Simulation summary

In experiments on ThOTe (P4/nmm), the volume is 21.27 Å³/atom (100 K, diffraction). We ran HSEsol on ThOTe (P4/nmm) and found that its volume per atom is 21.0 Å³ per atom.
When double perovskite Ba₂MgWO₆ is calculated with HSE06+D3, the clamped-ion dielectric permittivity ε(∞) is 4.08.